Simulation summary

SevenNet-0 (machine-learned potential) gives Ba6CdBiSb (space group P-6) a lowest optical phonon frequency at Γ (imaginary shown as negative) of 31.14 1/cm.

r2SCAN+D3(BJ) gives AgSe2O5 (space group C2/c) (-4.5% biaxial strain in the (001) plane, other dimensions held) a strain energy per atom of 19.06 meV per atom and a direction-averaged in-plane stress σ_ip (positive for tension) of -4.911 GPa.

CAM-B3LYP predicts that MgNa2SiSe4 (space group I-42m) (on the lattice of MgAg2SiSe4) has a calculated smallest direct gap of 5.854 eV.

HSE06 predicts that ordered Ba0.5Sr0.5Al2S4 (space group C222) (+1% biaxial strain in the (100) plane) has a V/N of 25.2 Å³ per atom.

PBEsol gives MnPd9Au2 (space group P4/mmm) a magnetic moment of 0.44 μB per atom.

optB88-vdW predicts that TaNiB (space group Cmcm) (at 8 GPa) has an electronic DOS in a window of about ±0.2 eV centered on the Fermi energy of 0.334 states/eV per atom.

MACE-MPA-0+D3(BJ) (machine-learned potential) gives C10H8BrN3O2 (space group P2_1/m) a V/N of 11.6 Å³ per atom. As measured, it has a volume of 11.25 Å³/atom (295 K, diffraction).

r2SCAN gives Ba3HfMn2O9 (space group P-3m1) (+4.5% shear strain between [0001] and [11-20]) a magnetic moment of 0.00 μB per atom.